First-principles data

* CsNa2Bi in #59, Bi-site Ge (Ge_Bi), 25% Ge-doped: DFT-r2SCAN unit cell dimension a 5.432 Å, average distance from the dopant site to its 6 nearest neighbors 3.118 Å, lattice volume change on a per-atom basis -1.791 %
* Li2H6PtO6 in #147: r2SCAN+D3(BJ) unit cell dimension a 5.294 Å, cell parameter along the c axis 4.411 Å; vs lab value: a = 5.341 Å
* Hf2Zr3NbN6 in #99, N-site C (C_N) (next to 1 Hf and 5 Zr), 16.7% C-doped: DFT-r2SCAN unit cell dimension a 3.216 Å, cell parameter along the c axis 13.74 Å, average distance from the dopant site to its 6 nearest neighbors 2.271 Å, lattice volume change on a per-atom basis 1.457 %
* Li2BaSiSSe3 in #8, S-site As (As_S), sublattice concentration 1/8: DFT-HSE06 unit cell dimension a 8.354 Å, lattice constant b 9.742 Å, cell parameter along the c axis 6.337 Å, mean separation between the doped site and its nearest neighbour (NN) 2.298 Å, lattice volume change on a per-atom basis 0.629 %
* Hf2GeSb in #160: DFT-r2SCAN unit cell dimension a 3.912 Å, cell parameter along the c axis 19.99 Å
* C11b Ti2Pd, Ti-site Ir (Ir_Ti), sublattice concentration 1/18: DFT-r2SCAN unit cell dimension a 3.100 Å, cell parameter along the c axis 9.910 Å, average distance from the dopant site to its 14 nearest neighbors 2.959 Å, lattice volume change on a per-atom basis -0.366 %
* Ga3Al2N2As3 in Cm, Hg substituting for Al (next to 2 N), 1 in 8: DFT-PBEsol unit cell dimension a 19.11 Å, lattice constant b 3.624 Å, cell parameter along the c axis 5.226 Å, average distance from the dopant site to its 2 nearest neighbors 2.462 Å, lattice volume change on a per-atom basis 1.606 %
* ordered In0.6Ga0.4As in #5: DFT-r2SCAN unit cell dimension a 13.21 Å, lattice constant b 5.934 Å, cell parameter along the c axis 9.349 Å, crystallographic density D_x 5.476 g cm⁻³, average nearest-neighbour interatomic distance 2.514 Å, ∠(a, c) of the conventional cell 134.7 deg